Computed values

HfSnPb2O6 (space group R3m) (uniaxial strain ε = -1.5% along [11-20]) was studied in DFT-PBEsol, where its electron effective mass equals 0.35 mₑ. Experiment gives SiO2 (amorphous) an electron mass of 0.5 m_e (film, tunnelling effective mass, thermally grown thin oxide, Fowler-Nordheim tunnelling). Within GLLB-SC, beta-quartz SiO2 is found to have an electron effective mass of 0.56 mₑ. Within DFT-HSE06, CSi3O8 (space group P3) is found to have a calculated band gap Eg of 7.61 eV. Within MACE-MPA-0 (machine-learned potential), Al2CoRh (space group P4/mmm) is found to have an incompressibility of 197 GPa. Within rev-vdW-DF2, ZrHfN (space group Cmmm) (P = 16 GPa) is found to have a total density of states (TDOS) at EF of 0.482 states/eV per atom. ordered Ta0.75Nb0.25C (space group Pm-3m) was studied in DFT-PBE, where its total density of states (TDOS) at EF equals 0.351 states/eV per atom. Al3Co (space group P-6m2) was studied in revPBE, where its N(E) within ~0.2 eV of EF equals 0.592 states/eV per atom, its Fermi velocity averaged over the Fermi surface equals 3.955 10⁵ m/s, its spin polarisation of the electronic states near the Fermi level equals -12.20 % and its maximum atom-resolved spin moment equals 0.458 Bohr magnetons. CoNaO2 (space group Pmmn) (under uniaxial strain of +2% in the [001] direction, other dimensions fixed) was studied in DFT-PBE, where its magnetic moment equals 0.50 μB per atom. Within PET-OMat-S (machine-learned potential), AlYS3 (space group Pm-3m) (P = 2.5 GPa) is found to have a mean atomic volume of 19.2 Å³ per atom. CdZn5S5Te (space group P3m1) was studied in Stillinger-Weber (force field), where its incompressibility equals 98 GPa. Within PET-OMAD-S (machine-learned potential), Ge5As3 (space group Pm-3m) is found to have a lowest zone-centre optic mode frequency (negative when imaginary) of 13.18 cm⁻¹. Within WC, Mn5Nb5Si6 (space group P31m) is found to have a calculated band gap Eg of 0.00 eV. Hf2CaO5 (space group Cmcm) (+1.5% equibiaxial strain in (001)) was studied in DFT (LDA) (remark: doubtful), where its hole effective mass (harmonic mean over directions) equals 1.336 mₑ. Within DFT-PBEsol, ordered In0.25Al0.75N (space group P3m1) (P = 2 GPa) (remark: without LO-TO splitting) is found to have a top zone-centre optical mode of 816 cm⁻¹. Within DFT-PBEsol, Ga3InN2As2 (space group Pm) (+2.25% equibiaxial strain in (001), other strain components zero) is found to have a mean NN distance of 2.158 Å, a d_min(Ga–first shell) of 1.999 Å and a distance from Ga to its farthest first-shell neighbor of 2.093 Å. SnSi5 (space group P-3m1) was studied in DFT-PBEsol (remark: without LO-TO splitting), where its top zone-centre optical mode equals 480 cm⁻¹. Measurements on unstrained Ga2O3 (C2/m) find a volume of 10.44 Å³/atom (273 K, diffraction). beta-Ga2O3 (+1.2% equibiaxial strain in (001)) was studied in DFT-PBEsol, where its mean atomic volume equals 10.7 Å³ per atom. Within DFT-PBE, IrCu2Al (space group Cmmm) is found to have a N(E) within ~0.2 eV of EF of 0.566 states/eV per atom and a Fermi velocity averaged over the Fermi surface of 4.156 10⁵ m/s. Within DFT-PBEsol, GaSc2N3 (space group I4/mmm) is found to have a formation energy of -1.40 eV atom⁻¹. Within LAK, ordered Hf0.5Zr0.5O2 (space group Cmmm) (uniaxial strain ε = +2% along [001]) is found to have an energy difference ΔE with respect to the unstrained lattice of 5.659 meV/atom and an axial stress under uniaxial loading (tensile positive) of 7.275 GPa. Hf2SrBaO6 (space group R3m) was studied in DFT-PBEsol, where its electron effective mass equals 0.47 mₑ. Sc2Bi2Te3 (space group R-3m) was studied in PBE+D3(BJ), where its density equals 7.202 g/cc, its mean NN distance equals 2.973 Å, its lattice constant a equals 3.875 Å, its unit-cell parameter c equals 47.38 Å and its mean radius of the first coordination shell around the tellurium site equals 2.993 Å. HgZnTe2 (space group P-4m2) was studied in DFT-HSE06, where its calculated band gap Eg equals 0.47 eV. Within PET-OMAD-S (machine-learned potential), Ga5AlN6 (space group Cm) is found to have a Hill shear modulus of 103.4 GPa, a Hill-averaged Young's modulus of 261.4 GPa, a ν_VRH of 0.265, a Vickers hardness HV from an empirical formula of 15.61 GPa, a longitudinal wave velocity of the polycrystalline aggregate of 7.549 km/s and a transverse elastic wave velocity in the polycrystal of 4.271 km/s. tetragonal MoSi2 (under uniaxial strain of +1.6% in the [110] direction, other dimensions fixed) was studied in DFT-PBE, where its mean NN distance equals 2.602 Å, its d_min(Si–first shell) equals 2.594 Å and its distance from Si to its farthest first-shell neighbor equals 2.673 Å. Within DFT-HSE06, ordered Mg0.75Zn0.25O (space group C2/c) is found to have a calculated band gap Eg of 4.84 eV. Within DFT-PBE, InAlN2 (space group P3m1) (+3% uniaxial strain along [0001]) is found to have a lowest zone-centre optic mode frequency (negative when imaginary) of 143.0 cm⁻¹. Within DFT-PBEsol, CdHfAs2O8 (space group I-4m2) (-2.4% biaxial strain in the (001) plane, other dimensions held) (remark: doubtful) is found to have an energy difference ΔE with respect to the unstrained lattice of 17.05 meV/atom. Cd7Pd (space group Pmm2) was studied in PW91, where its N(E) within ~0.2 eV of EF equals 0.255 states/eV per atom. Within RPBE, antifluorite Na2S (space group Fm-3m) (-0.8% equibiaxial strain in (001)) (remark: without LO-TO splitting) is found to have a top zone-centre optical mode of 196 cm⁻¹. Within LDA (VWN), Sn2PbAu2In (space group R3m) is found to have a calculated band gap Eg of 0.00 eV. Within EAM (force field), hcp Au (space group P63/mmc) (+1.6% biaxial strain in the (11-20) plane) is found to have an energy difference ΔE with respect to the unstrained lattice of 4.912 meV/atom and a mean in-plane stress (negative in compression) of 3.027 GPa.